DFT results

LiSr2NiH6 (Fm-3m) / DFT (r2SCAN) / volume: 10.6 Å³/atom
K2SiAs2 (Ibam) / r²SCAN+rVV10 / volume: 29.0 Å³/atom
RuOsB2 (Imm2) / DFT (r2SCAN) / volume: 10.2 Å³/atom
LiTlCuFeSe3 (Pma2) / DFT (r2SCAN) / volume: 23.1 Å³/atom
K2MoRe2As3 (Amm2) / DFT-PBE / volume: 24.9 Å³/atom
LiScZrO4 (P2/c) / DFT (r2SCAN) / volume: 12.3 Å³/atom
CsNaFe2O4 (C222_1) / DFT (r2SCAN) / volume: 16.6 Å³/atom
RbF (R3m) / r²SCAN+rVV10 / volume: 21.8 Å³/atom [experiment: RbF (Fm-3m): volume = 22.43 Å³/atom (diffraction)]
NiPO4 (P3_121) / DFT (r2SCAN) / volume: 12.8 Å³/atom
KCrO2(AsO4) (P-1), spin-unpolarized / r²SCAN+U / volume: 17.4 Å³/atom
Mn2HF3 (Cc) / r²SCAN+U / volume: 12.4 Å³/atom
CuMn4AsTe3 (P2221) / r²SCAN+rVV10 / volume: 24.4 Å³/atom
Sr2RhC2 (P-3m1) / DFT (r2SCAN) / volume: 21.0 Å³/atom
LiBaAgS2 (P4/nmm) / hybrid DFT (HSE06) / volume: 21.5 Å³/atom
Ca3Mn6NiAs6 (P1) / r²SCAN+rVV10 / volume: 19.9 Å³/atom
NiBe (Pm-3m) / DFT-PBE / volume: 8.9 Å³/atom
Li5Sn (Immm) / DFT (r2SCAN) / volume: 17.8 Å³/atom
Li4Ru5Ge3 (P3m1) / DFT (r2SCAN) / volume: 12.8 Å³/atom
Na2Mn5Cl12 (Pm) / r²SCAN+U+rVV10 / volume: 24.7 Å³/atom
Cs2VO3 (Cmcm) / r²SCAN+U / volume: 22.7 Å³/atom
Na2H(BH4) (Pc) / DFT (r2SCAN) / volume: 12.0 Å³/atom
Na3Mn3Ge2Te8 (R-3m) / DFT (r2SCAN) / volume: 29.2 Å³/atom
La2ScGe2 (P4/mbm) / DFT (r2SCAN) / volume: 26.3 Å³/atom
BS (R-3m) / DFT-PBE / volume: 16.5 Å³/atom
Hf3Ti2Rh3 (P6_3/mcm) / DFT (r2SCAN) / volume: 17.4 Å³/atom
BaTiO3 (Amm2) / r²SCAN+rVV10 / volume: 12.8 Å³/atom [experiment: volume = 12.87 Å³/atom (diffraction)]
SiO2 (Immm) / DFT-PBE / volume: 22.8 Å³/atom [experiment: SiO2 (P3221): volume = 12.56 Å³/atom (diffraction)]
LiBPO4F (P2_1) / DFT (r2SCAN) / volume: 10.9 Å³/atom
NiCoTc2O6 (R-3) / r²SCAN+rVV10 / volume: 10.4 Å³/atom
W2Be3B (P6_3/mmc) / DFT-PBE / volume: 10.0 Å³/atom
TmNi4In (F-43m) / DFT (r2SCAN) / volume: 13.9 Å³/atom [experiment: volume = 14.25 Å³/atom (diffraction)]
trigonal FePO4 / DFT (r2SCAN) / volume: 13.8 Å³/atom [experiment: volume = 13.73 Å³/atom (diffraction)]